LaCoPoO6 (P312), (11-20) surface, 10.4 Å film / vdW-DF2 / largest atomic spin magnetic moment: 1.178 Bohr magnetons
V2Se3 (P-1), (001) surface, 7.8 Å film / DFT-HSE06 (remark: not the ground state) / largest atomic spin magnetic moment: 2.193 Bohr magnetons
Y2ZnMnO6 (C2/m) / MS-PBEl / largest atomic spin magnetic moment: 2.750 Bohr magnetons
FeCu2SiSe4 (#42) / DFT-PBEsol / largest atomic spin magnetic moment: 3.029 Bohr magnetons
ZnFePO5 (P-1) / DFT-r2SCAN / largest atomic spin magnetic moment: 3.945 Bohr magnetons
TlMnAlF6 (P312) / DFT-PBEsol / largest atomic spin magnetic moment: 4.353 Bohr magnetons
R-phase FeBiO3 / r2SCAN+rVV10 / largest atomic spin magnetic moment: 3.874 Bohr magnetons; vs experiment: ordered moment = 4.11 μB (rhombohedrally distorted perovskite, single crystal, for Fe)
RhSbO4 (#14), substitutional Ti impurity at the Sb site, 25% Ti / DFT-r2SCAN / largest atomic spin magnetic moment: 0.194 Bohr magnetons
Fe2P2O7(010) surface (#12), 4.0 Å film / PBEsol+SOC / largest atomic spin magnetic moment: 3.502 Bohr magnetons / magnitude of the largest atomic orbital magnetic moment: 0.052 Bohr magnetons
ZnGaInO4 (#160), substitutional Ir impurity at the Ga site, 1 in 4 / DSH (remark: doubtful: differences from other cells or methods may come from unequal k-meshes, smearings or other settings) / largest atomic spin magnetic moment: 1.517 Bohr magnetons
Cs2RuCl6 (Fm-3m), (110) surface, 10.7 Å film / AM05 / largest atomic spin magnetic moment: 1.388 Bohr magnetons
FeLiO3(100) surface (#52), 4.8 Å film / r2SCAN+rVV10 (remark: not the ground state; doubtful: the result may have an error that comes from the set-up or the analysis) / largest atomic spin magnetic moment: 2.103 Bohr magnetons
Ni3Cs2S4(110) surface (#69), 5.0 Å film / HISS / largest atomic spin magnetic moment: 0.843 Bohr magnetons
VTiO4(100) surface (#51), 5.7 Å film / DFT-PBEsol (remark: doubtful: the result may have an error that comes from the set-up or the analysis) / largest atomic spin magnetic moment: 0.711 Bohr magnetons
ordered Mg0.5Hg0.5I (#194), neutral missing I atom, 32-atom cell / TASK (remark: doubtful: the moment doesn't fit the electron count, so bands are partly filled on this k-mesh) / largest atomic spin magnetic moment: 0.027 Bohr magnetons
Rh2MnS4 (#141) / DFT-PBEsol / largest atomic spin magnetic moment: 3.576 Bohr magnetons